formula	space group	method	result	measured
YMgZnAl	F-43m, #216	r²SCAN	imaginary part of the interband dielectric function at 0.5 eV 98; imaginary part of the interband dielectric function at 0.75 eV 77; imaginary part of the interband dielectric function at 1 eV 47; imaginary part of the interband dielectric function at 1.25 eV 20; imaginary part of the interband dielectric function at 1.5 eV 12; imaginary part of the interband dielectric function at 2 eV 15	-
Yb4Al6PoO12	I-43m, #217	r²SCAN	ytterbium 5d occupation number per atom 0.9; VBM-referenced center of mass of the occupied Yb 5d partial DOS -5.79 eV; ytterbium 4f occupation number per atom 13.9; VBM-referenced center of mass of the occupied Yb 4f partial DOS -0.09 eV; aluminum 3p occupation number per atom 0.7; VBM-referenced center of mass of the occupied Al 3p partial DOS -7.59 eV	-
Na3In(PO4)2	P21/c, #14	r²SCAN	volume 11.8 Å³/atom	volume 11.91 Å³/atom (293 K, diffraction)
Y6Au2S	P21/c, #14	r²SCAN	worst-axis ρ0λ 58.8 ×10⁻¹⁶ Ω m²; degree of spin polarization of the current -25 %	-
CsK2CdBr5	I4/mcm	r2SCAN+rVV10	volume 34.1 Å³/atom	-
KBaCrCl6	P-31c, #163	HSE	calculated lowest direct bandgap 4.17 eV	-
CuC6N2H4SCl	Ima2	r2SCAN+rVV10	B0 22 GPa	-
FrAgGeO3	C2/m, #12	r2SCAN shifted to the HSE06 gap	lowest photon energy with direct absorption coefficient α_dir ≥ 1 μm⁻¹ 4.22 eV; calculated optical absorption onset relative to Eg 1.12 eV; lowest photon energy with direct absorption coefficient α_dir ≥ 10 μm⁻¹ 4.98 eV; α_dir(589 nm) 0.00 per μm; ideal solar conversion efficiency of a 0.5 micron thick PV cell without phonon-assisted absorption 0.3 %	-